Measurements on unstrained MgCu2SiSe4 (Pmn21) find a volume of 21.98 Å³/atom (293 K, diffraction). When wurtzite-stannite MgCu2SiSe4 (under uniaxial strain of -1% in the [010] direction) is calculated with CHGNet 0.3.0 (machine-learned potential), the volume is 22 Å³ per atom.
We ran Stillinger-Weber (force field) on CdHgSSe in P2221 and found that its volume is 26 Å³ per atom.